Computed values

With GGA-PBEsol, we obtain for Mn<sub>2</sub>Ga<sub>2</sub>Si (space group #164) a theoretical bandgap of 0.0 eV.

With GGA-PBEsol, we obtain for LaYIr<sub>2</sub>Zn (space group #59) (at p = 4.5 GPa) a theoretical bandgap of 0.0 eV.

With HSE06 hybrid DFT, we obtain for YTaBi<sub>2</sub>O<sub>8</sub> (space group #35) a theoretical bandgap of 0.9 eV.

With r2SCAN-L, we obtain for Zr<sub>2</sub>TiBi (space group #63) a theoretical bandgap of 0.0 eV.

Calculations on Sn<sub>2</sub>CdS<sub>3</sub> (space group #139) (ordered variant in I4/mmm) with rVV10 yield a theoretical bandgap of 0.0 eV.

With DFT-LDA, we obtain for MnPd8 (space group I4/mmm) (spins ferromagnetic) a theoretical bandgap of 0.0 eV.

With HSE06 hybrid DFT, we obtain for Ba<sub>2</sub>Ag<sub>2</sub>ZnO<sub>2</sub>Se<sub>2</sub> (space group #139) a theoretical bandgap of 1.4 eV.

With HSE06 hybrid DFT, we obtain for Pb<sub>4</sub>SnS<sub>4</sub>Te (space group #107) (+1% strain along [100], no Poisson relaxation) a theoretical bandgap of 0.9 eV.

Calculations on MoO<sub>2</sub> (space group #205) with HSE06 hybrid DFT yield a theoretical bandgap of 0.0 eV.

Calculations on MgCd<sub>2</sub>Hg<sub>2</sub>Se<sub>5</sub> (space group #160) with optB88-vdW (remark: doubtful: the gap is so narrow that the bands may be crossed or inverted) yield a theoretical bandgap of 0.1 eV.

Calculations on MgRuCuZn (space group Pmmm) (+3.6% biaxial strain in the (001) plane) with WC yield a theoretical bandgap of 0.0 eV.

Calculations on C4F6 (space group R-3m) with HSE06+D3(BJ) yield a theoretical bandgap of 7.8 eV.

Calculations on U<sub>2</sub>Pt<sub>2</sub>Sn (space group #127) with optPBE-vdW yield a theoretical bandgap of 0.0 eV. In experiments on U2Pt2Sn (P42/mnm), the band gap is 0 eV (a metal, no gap).

With EV93, we obtain for B<sub>4</sub>P<sub>3</sub>As (space group #121) (uniaxial [001] strain of -2%) a theoretical bandgap of 1.0 eV.

Calculations on Zr2WRu3Si3 (space group Amm2) (+3% biaxial strain in the (001) plane, other dimensions held) with r2SCAN meta-GGA yield a theoretical bandgap of 0.0 eV.

Calculations on B<sub>7</sub>NP<sub>6</sub> (space group #119) with HSEsol yield a theoretical bandgap of 1.3 eV.

With AM05, we obtain for Mg<sub>2</sub>Hg<sub>3</sub>ZnS<sub>6</sub> (space group #156) a theoretical bandgap of 0.7 eV.

With vdW-DF3-opt1, we obtain for Br (space group #12) (at p = 6 GPa) a theoretical bandgap of 0.0 eV.

With HSE06 hybrid DFT, we obtain for Cu<sub>2</sub>HgAl<sub>2</sub>S<sub>5</sub> (space group #1) (68% unlike-species pairs, Cm ordering) a theoretical bandgap of 1.7 eV.

With DFT-LDA, we obtain for Mg<sub>4</sub>Pt<sub>2</sub>GaPb (space group #187) a theoretical bandgap of 0.0 eV.

With HSE06 hybrid DFT, we obtain for GeSi<sub>3</sub>C<sub>3</sub>Sn (space group #156) (uniaxial [0001] strain of -2%) a theoretical bandgap of 0.0 eV.

With r2SCAN+D3(BJ), we obtain for C<sub>10</sub>H<sub>12</sub>N<sub>2</sub> (space group #14) (at p = 2 GPa) a theoretical bandgap of 4.1 eV.

Calculations on trigonal C2CrMo2N2V (space group P-3m1) (on the lattice of TiCrMo2C2N2) with GGA-PBEsol yield a theoretical bandgap of 0.0 eV.

Calculations on monoclinic Ag2BeSnTe4 (space group C2, #5) with GGA-PBEsol yield a theoretical bandgap of 0.3 eV.

Calculations on LaMnSiN (space group #129) (-3.6% strain along [001], no Poisson relaxation) with r2SCAN meta-GGA yield a theoretical bandgap of 0.0 eV.

Calculations on HfTi<sub>2</sub>SnS<sub>8</sub> (space group #156) (at p = 2 GPa) with rVV10 yield a theoretical bandgap of 0.2 eV.

With HSE06 hybrid DFT, we obtain for HgZnS<sub>2</sub> (space group #186) (keeping the HgZnSe<sub>2</sub> lattice) a theoretical bandgap of 0.8 eV.

With rev-vdW-DF2, we obtain for MoW<sub>2</sub>S<sub>4</sub>Se<sub>2</sub> (space group #164) a theoretical bandgap of 0.0 eV.

Calculations on ZrV<sub>5</sub>Cr<sub>2</sub> (space group #139) with r2SCAN meta-GGA yield a theoretical bandgap of 0.0 eV.

Calculations on Zr3Hf2S7Se3 (space group P3m1) with DFT-LDA (remark: doubtful: the gap is so narrow that the bands may be crossed or inverted) yield a theoretical bandgap of 0.1 eV.

Calculations on Yb<sub>2</sub>O<sub>2</sub>S (space group #164) (at p = 12 GPa) with DD-PBE0 (remark: 4f levels left out) yield a theoretical bandgap of 4.6 eV.

Calculations on rhombohedral Al4C3 (space group R-3m) (+1.2% shear strain between [1-100] and [11-20]) with HSE06 hybrid DFT yield a theoretical bandgap of 2.1 eV. Measurements on unstrained Al4C3 (R-3m) find a band gap of 3.0 eV (approximate value).